DFT results

According to DFT (r2SCAN), AuCu4 (I4/mmm) (remark: without LO-TO splitting) has a maximum zone-center phonon frequency (no LO-TO splitting) of 228 cm⁻¹.
According to DFT-PBEsol, Ba2HgNi (R3m) (remark: without LO-TO splitting) has a maximum zone-center phonon frequency (no LO-TO splitting) of 145 cm⁻¹.
At the DFT (r2SCAN) level, ordered PbSnSe0.5Te1.5 (R-3m) shows an a-axis length of 4.499 Å, a lattice constant c of 44.09 Å, a density ρ of 7.178 g cm⁻³ and a mean nearest-neighbour (NN) spacing of 3.158 Å.
According to DFT-PBEsol, AgCd2GaS4 (Pmn21) has a formation energy from the elements of -0.6 eV atom⁻¹.
At the rMGGAC level, CN2O2Y2 (P63/mmc) (uniaxial strain ∥ [0001]: +2.25%, transverse dimensions constant) shows a computed bandgap of 4.7 eV.
At the EAM (force field) level, AuPd5 (P4/mmm) shows a bulk modulus of 187 GPa.
According to PET-OMat-S (machine-learned potential), Cd2Hf3Ru (P4/mmm) has a bulk modulus of 106 GPa.
According to DFT (r2SCAN), C6Si5V (P3m1) has a min. optical phonon freq. at Γ (imag. as negative) of 113.4 cm⁻¹.
At the DFT (r2SCAN) level, AlSScSe3Zn (P1) shows an atomic volume of 26 Å3/atom.
According to DFT (r2SCAN), LaSF (P-6m2) has an atomic volume of 20 Å3/atom. Measurements on LaSF (P4/nmm) find a volume of 18.96 Å³/atom (diffraction).
At the rVV10 level, ordered PtS0.5Se1.5 (Cm) (external pressure of 6 GPa) shows an atomic volume of 19 Å3/atom.
According to PET-OMAD-S (machine-learned potential), Mg2LaSi2 (P4/mmm) has an atomic volume of 21 Å3/atom.